Simulation summary

Calculations on Al2FeLaO6 [#225] with PET-OMat-S (machine-learned potential) (remark: not the ground state) yield a mean atomic volume of 10.5 Å³/atom. With DFT (PBEsol), we obtain for GeSiCSn [#25] (under 12 GPa) a mean atomic volume of 16.1 Å³/atom. With PET-OMat-S (machine-learned potential), we obtain for Ni2AgSn [Fm-3m] (+2.4% biaxial strain in the (111) plane) a strain energy per atom of 12.32 meV per atom and a ⟨σ∥⟩ (tension positive) of 5.402 GPa. Calculations on ordered Hf0.25Ti0.75O2 [#10] (-0.5% isotropic strain within the (100) plane) with DFT (LDA) yield a lattice parameter along the a axis of 4.632 Å, a cell length b of 2.984 Å, a length of lattice vector c of 9.166 Å, a volumetric mass density of 5.899 g/cm^3, an average nearest-neighbor distance of 1.952 Å and a shortest O–neighbor distance in the first coordination shell of 1.943 Å. Calculations on BaS [Pm-3m] with PET-OMAD-S (machine-learned potential) yield a relative energy (rocksalt phase = 0) of 168.0 meV per atom. With PET-OMat-S (machine-learned potential), we obtain for CuHfTiBi3 [Pmm2] a mean atomic volume of 22.9 Å³/atom. With PET-MAD-S 1.6 (machine-learned potential), we obtain for SnNiSe [#198] (-1% isotropic strain within the (111) plane) a strain energy per atom of 2.136 meV per atom and a ⟨σ∥⟩ (tension positive) of -1.855 GPa. With DFT (r2SCAN), we obtain for ordered In0.5Al0.5GaO3 [#8] ([100] axis strained uniaxially by +2.4%) a strain energy per atom of 3.393 meV per atom and a uniaxial stress (tension positive) of 1.237 GPa. Calculations on rhombohedral BFO (under 10 GPa) with DFT (PBE) yield a mean atomic volume of 11.7 Å³/atom. In experiments on BiFeO3 (R3c) at ambient pressure, the volume is 12.36 Å³/atom (296 K, diffraction). Calculations on Cu2GaAlO4 [P-3m1] (+1% biaxial strain in the (0001) plane) with DFT (PBE) yield a strain along the (0001) plane normal of -0.369 %. With GW (G0W0 from PBE), we obtain for β-cristobalite silicon dioxide [#122] a theoretical VBM–CBM gap of 8.85 eV. Measurements on SiO2 (phase not stated) find a band gap of 9.0 eV (indirect). With hybrid DFT (HSE06), we obtain for lutetia (Lu2O3) [#164] a theoretical VBM–CBM gap of 5.96 eV. Measurements on Lu2O3 (Ia-3) find a band gap of 5.5 eV.